DFT results

crystal	functional	average volume per atom [Å³/atom]	experiment
manganese metasilicate clinopyroxene	MS2	11.6	volume = 11.39 Å³/atom (diffraction)